First-principles data

Pt6Al8Si (R-3) | r2SCAN | calculated density 9.901 g/cm³ | mean nearest-neighbor separation 2.511 angstrom | cell parameter a 7.251 angstrom | cell parameter along the c axis 15.63 angstrom | d_avg (Al site to first-shell neighbours) 2.762 angstrom
orthorhombic Bi2S3 (Pccn), +0.8% (001) biaxial strain | PBEsol (remark: doubtful) | effective mass of electrons 0.67 m₀ [measured: Bi2S3 (Pnma): electron mass 0.76 m_e (polycrystal, 3.4e+19 carriers per cm³, 295 K)]
CoTa (Pm-3m) | PBEsol (remark: not the ground state) | calculated band-gap energy 0.0 eV
orthorhombic BaCaIn2Bi4 (Imma) | PBEsol | atomic volume 31 Å³/atom
tetragonal Hf4N2O5 (I4cm) | r2SCAN+D3(BJ)-ATM | effective mass of electrons 0.81 m₀
tetragonal CdAs2 (I4122), +2% (110) biaxial strain | HSE06 | perpendicular strain ε_⊥ along the (110) normal -1.086 %
orthorhombic VCoSi (Pnma), +3% (010) biaxial strain | MACE-MPA-0 (machine-learned potential) | E_strained − E_unstrained 11.43 meV per atom | average in-plane normal stress (+ tensile, − compressive) 4.428 GPa
tetragonal Co2Fe2PtNi3 (I4mm) | PET-OMat-S (machine-learned potential) | formation energy per atom -0.1 eV per atom
tetragonal HfNb5CrN7 (I4mm) | OFR2 | electronic density of states near the Fermi level (within about 0.4 eV) 0.413 states/eV per atom | spin polarisation in the vicinity of the Fermi level 9.46 % | maximum local spin moment 2.807 Bohr magnetons
cubic Cr (Im-3m), -1% (001) biaxial strain | LDA | atomic volume 11 Å³/atom [measured: unstrained Cr (Im-3m): volume 11.99 Å³/atom (diffraction)]
trigonal Cs2NaVI6 (P-3m1) | PET-OMat-S (machine-learned potential) | formation energy per atom -1.2 eV per atom
ordered CdSe0.75Te0.25, two-dimensional structure | PBEsol | calculated band-gap energy 0.0 eV
rhombohedral AuTaF6 (R-3) | RPA@r2SCAN | formation energy per atom -2.5 eV per atom
trigonal NbMn3Ga2C2 (P3m1), magnetic ordering: ferromagnetic | SOGGA (remark: doubtful: it includes the strain energy of another functional's geometry) | formation energy per atom -0.3 eV per atom
Ti2Sn (P63/mmc), +3% uniaxial strain along [11-20], other dimensions held | PBEsol | electronic density of states near the Fermi level (within about 0.2 eV) 0.660 states/eV per atom | E_strained − E_unstrained 10.63 meV per atom | uniaxial tensile stress (negative in compression) 6.127 GPa
rhombohedral B7P3As2Sb2 (R3m) | PBEsol | formation energy per atom 0.0 eV per atom